DFT results

[PBE+D3(BJ)] CdI2-type HfS2: theoretical minimum direct energy gap = 1.787 eV
[revTPSS] BPS4 (I-4), (100) surface, 13.2 Å film: theoretical minimum direct energy gap = 2.484 eV [experiment: bulk BPS4 (alloy, Ibam): band gap 3.3 eV (UV-vis-NIR spectroscopy)]
[PBE] corundum-type In2O3 (R-3c), (0001) surface, 7.2 Å film: theoretical minimum direct energy gap = 1.745 eV [experiment: In2O3 (Ia-3): optical gap 3.75 eV (direct, undoped)]
[HSE06] Hg3SSeTe (P3m1), (11-20)-oriented surface, 8.9-Å-thick slab: theoretical minimum direct energy gap = 1.341 eV
[PBE+D4] CuAlTe2 (I-42d), (110)-oriented surface, 8.5-Å-thick slab: theoretical minimum direct energy gap = 1.181 eV [experiment: bulk CuAlTe2 (I-42d): band gap 2.06 eV]
[RPBE] Ge2N2O (Cmc2_1), (010)-oriented surface, 5.8-Å-thick slab: theoretical minimum direct energy gap = 1.505 eV
[PBE0@PBE] wurtzite CdS: theoretical minimum direct energy gap = 2.825 eV [experiment: band gap 2.42 eV (wurtzite, at Γ)]
[HSE06@PBE] Zr2O2STe (P2_1), (100)-oriented surface, 17.4-Å-thick slab: theoretical minimum direct energy gap = 2.389 eV
[LDA] HfSnS4 (Imma), (110) surface, 10.4 Å film: theoretical minimum direct energy gap = 0.974 eV
[PBE] Mg2SnSiN4 (I-4), (100)-oriented surface, 4.7-Å-thick slab: theoretical minimum direct energy gap = 0.862 eV
[HSE06] Bi2Sb2SeTe5 (Pm), sheet, 3-layer stack: theoretical minimum direct energy gap = 0.537 eV
[PBE+D3(BJ)] Bi3SbTe6 (Cm): theoretical minimum direct energy gap = 0.156 eV
[r2SCAN+D3(BJ)-ATM] CsCd4P3 (R-3m), (11-20)-oriented surface, 8.7-Å-thick slab: theoretical minimum direct energy gap = 0.815 eV
[HSE06+D3(BJ)] In3P2Sb (I-4m2), (100)-oriented surface, 8.6-Å-thick slab: theoretical minimum direct energy gap = 1.412 eV
[PBE] HfSnO4 (P2_1/m), (010)-oriented surface, 6.9-Å-thick slab: theoretical minimum direct energy gap = 2.905 eV
[HSE06] GaAl4P4As (R3m), (11-20) surface, 5.8 Å film: theoretical minimum direct energy gap = 1.134 eV
[PBE] InGaAlP3 (Cm), (010) surface, 4.0 Å film: theoretical minimum direct energy gap = 2.084 eV
[PBE] Ge6SiC (P3m1), (11-20)-oriented surface, 7.7-Å-thick slab (remark: doubtful: the gap is so narrow that the bands may be crossed or inverted): theoretical minimum direct energy gap = 0.188 eV
[PBE0@PBE] MgZnO2 (R-3m), (11-20)-oriented surface, 9.0-Å-thick slab: theoretical minimum direct energy gap = 3.624 eV [experiment: MgZnO2 (alloy, P63mc): band gap 4.5 eV (film)]
[optB86b-vdW] GeBiSbTe4 (R3m), sheet, 1-layer slab: theoretical minimum direct energy gap = 0.616 eV [experiment: bulk GeBiSbTe4 (trigonal, R-3m): band gap 0.2 eV]
[r2SCAN] rock-salt MgS, (001)-oriented surface, 12.9-Å-thick slab: theoretical minimum direct energy gap = 3.878 eV
[HSE06@PBE] Sn2F3I (Cmcm), (110) surface, 4.1 Å film: theoretical minimum direct energy gap = 3.721 eV
[PBEsol] AgGaNBr (R3m), (11-20)-oriented surface, 8.3-Å-thick slab: theoretical minimum direct energy gap = 0.769 eV
[PBEsol] GaAl2N3 (Imm2): theoretical minimum direct energy gap = 3.168 eV [experiment: GaAl2N3 (alloy, P63mc): band gap 4.87 eV (film, optical transmittance and reflectance)]